First-principles data

At the DFT-HSE06 level, the (110) surface plane of tetragonal ScHfZn₂ [P4/mmm, #123] (thickness t = 4.6 Å) (remark: doubtful: it includes the strain energy of another functional's geometry) shows a surface energy of 1.7 J/m².
According to DFT-HSE06, orthorhombic Na₃Ba₂CaSb₂Bi [Amm2, #38] has a calculated band-gap energy of 1.4 eV.
At the DFT-HSE06 level, a Cr-for-Ni substitution in orthorhombic Na₂NiO₂ [Cmc2₁, #36] (substitution level 1/6) shows a calculated max. energy gap near EF of 2.730 eV, a calculated occupied-unoccupied gap of 2.730 eV, a total spin magnetic moment of the cell of 4 μ_B and a highest spin moment of any atom of 3.498 μ_B.
At the DFT-HSE06 level, a Pb-for-Sn substitution (site 2 of 2) in monoclinic CuSn₂Sb₃ [Cc, #9] (substitution level 1/12) shows a substitution energy of 0.4 eV.
At the MACE-MPA-0 (machine-learned potential) level, orthorhombic ordered Ba₀.₂₅Sr₀.₇₅Se₀.₇₅Te₀.₂₅ [Pmmm, #47] shows a formation enthalpy of -2.0 eV atom⁻¹.
At the DFT-PBEsol level, the (0001) surface plane of rhombohedral Ag₆Al [R-3, #148] (thickness t = 11.6 Å) shows a work function Φ of 4.7 eV.
At the DFT-r2SCAN level, scheelite SrWO₄ [I4₁/a, #88] shows a mean atomic volume of 15 A^3/atom.
At the MACE-MPA-0 (machine-learned potential) level, In substituting for Pb (site 1 of 3) in Pb5SnTe6 [P-3m1] (1 in 15) shows a substitution energy of 0.3 eV.
According to DFT-r2SCAN, a Si-for-Sb substitution in trigonal Zr₆VSb₂ [P31m, #157] (substitution level 1/6) has a cell length a of 7.700 angstrom, a cell length c of 3.778 angstrom, an avg. dopant–NN distance (9 neighbors) of 2.910 angstrom and a ΔV_atom/V_atom of -1.399 %.
According to vdW-DF-cx, the (100) surface plane of tetragonal MgGa₂GeN₄ [I-42m, #121] (thickness t = 11.4 Å) (remark: doubtful: it includes the strain energy of another functional's geometry) has a surface energy of 3.3 J/m².
According to PET-OMat-S (machine-learned potential), monoclinic Ag₂Al [C2/m, #12] has a mean atomic volume of 17 A^3/atom.
At the PBEsol+DMFT level, Fe substituting for Cu in NbIr2Cu [I4/mmm] (20% Fe) shows a largest long-lived d-shell local moment in the paramagnetic state of 2.124 μ_B and a highest instantaneous on-site magnetic moment of the d electrons of 2.517 μ_B.
At the SCAN level, V3Se4 [C2/m] (remark: doubtful: it includes the strain energy of another functional's geometry) shows a formation enthalpy of -0.9 eV atom⁻¹.
At the MS-PBEl level, a neutral vacant Al site (next to 5 Ag and 7 Al) in monoclinic Ag₃Al₅ [P2/m, #10] (32-atom supercell, Ag-rich conditions) (remark: doubtful: it includes the strain energy of another functional's geometry) shows an E_f of 0.8 eV.
According to revTPSS, the (11-20) surface plane of trigonal MgPbSnSe₃ [P3m1, #156] (thickness t = 4.1 Å) has an E_vac − E_CBM of 3.1 eV.
At the DFT-PBEsol level, monoclinic Ta₂Pd₄Hg₃ [C2/m, #12] shows a mean atomic volume of 17 A^3/atom.
According to MACE-MPA-0 (machine-learned potential), tetragonal AgCd₂GaSe₄ [I-42m, #121] has a mean atomic volume of 28 A^3/atom.
According to HISS+SOC, neutral antisite Ga on the In sublattice in tetragonal ordered In₀.₄Ga₀.₆As₀.₈Sb₀.₂ [I-4m2, #119] (supercell size: 30 atoms) has a calculated max. energy gap near EF of 0.504 eV and a calculated occupied-unoccupied gap of 0.504 eV.
According to DFT-HSE06, a thin film exposing the (001) face of RbAgS₃ (thickness: approx. 10 Å, indexing: ordered cell, substitution: O for outermost S) has an E_vac − E_CBM of 2.6 eV.
At the DFT-PBEsol level, Li substituting for Mg (site 2 of 2) in Mg3ZnO4 [C2/c] (1 in 12) (remark: doubtful) shows a total spin magnetic moment of the cell of 0.195 μ_B and a highest spin moment of any atom of 0.034 μ_B.
At the DFT-HSE06 level, the (010) surface of BeCd2SeTe2 [Imm2] (8.5 Å film) shows a calculated direct gap Eg,dir of 2.011 eV.
At the DFT-r2SCAN level, the (001) surface of K2TlBr3 [Immm] (13.9 Å film) shows a calculated direct gap Eg,dir of 4.036 eV.
According to DFT-HSE06, the (100) surface plane of tetragonal Ba₂Y₂Bi₂S [I4/mmm, #139] (thickness t = 5.2 Å) has a work function Φ of 2.4 eV.
According to rVV10, an ultrathin sheet of orthorhombic At [Cmce, #64] (3L) has a valence band maximum below the vacuum level of 5.6 eV.
At the DFT-PBEsol level, the (001) surface of YCoGe2 [Cmcm] (4.1 Å film) shows a surface energy of 1.4 J/m².
At the DFT-PBEsol level, a neutral vacant Ta site in tetragonal Ta₂NbMo₃ [P4/mmm, #123] (supercell size: 24 atoms) shows a N(E) within ~0.4 eV of EF of 0.835 states/eV per atom.
At the DFT-HSE06 level, monoclinic Li₃TaO₄ [C2/m, #12] shows a calculated direct gap Eg,dir of 4.417 eV. Measurements on Li3TaO4 (alloy, Fm-3m) find a smallest direct gap of 4.95 eV (diffuse reflectance).
At the DFT-HSE06 level, TaTi2Fe3As3 [Amm2] shows a mean atomic volume of 13 A^3/atom.
At the HISS level, a neutral vacant C site in rhombohedral Hf₆CN₅ [R-3, #148] (supercell size: 48 atoms) shows a N(E) within ~0.4 eV of EF of 0.198 states/eV per atom.
According to r²SCAN+D3(BJ), the (100) surface of Hf2Ti4In3 [C2/m] (13.8 Å film) has a surface energy of 2.1 J/m².
At the r²SCAN+SOC level, neutral B in an interstitial position in tetragonal YRhAu₂ [P4/mmm, #123] (supercell size: 32 atoms) (remark: doubtful) shows a N(E) within ~0.4 eV of EF of 0.331 states/eV per atom.
According to DFT-r2SCAN, a Zr-for-Nb substitution (site 1 of 2) in hexagonal Nb₄ZnAlC₂ [P-6m2, #187] (substitution level 1/16) has a cell length a of 3.138 angstrom, a cell length c of 13.81 angstrom, an avg. dopant–NN distance (3 neighbors) of 2.270 angstrom and a ΔV_atom/V_atom of 0.914 %.